DFT results

r²SCAN gives Ag₂CdSiS₄ in Pna2₁ a mean atomic volume of 22.3 Å³/atom.

r²SCAN gives the (0001) face of LaAl₂Si₂ in P3̄m1 a γ_surf of 0.90 J/m2.

HSE gives Na₂ZnSiO₄ in Pc a mean atomic volume of 12.6 Å³/atom. As measured, Na2ZnSiO4 (Pc) has a volume of 12.51 Å³/atom (diffraction).

Boltzmann equation in r2SCAN, with Ti's mass set to 140 predicts that Ce₅Ti₂O₁₂ in C2/m (temperature: 300, mass of: Ti, mass: 140.0) has a mean phonon Γ/ω at 300 K (r2SCAN BTE, atomic mass of one species altered) of 3.46 %, a relative coherence contribution to the lattice thermal conductivity at 300 K (BTE, r2SCAN, one element's mass changed) of 13.62 %, a four-phonon contribution to the total scattering rate of heat-carrying phonons at 300 K with one element's mass modified (BTE, r2SCAN) of 15.7 % and a phonon MFP at 50% κL accumulation at 300 K from the r2SCAN BTE with the atomic mass of one element modified of 26.9 nm.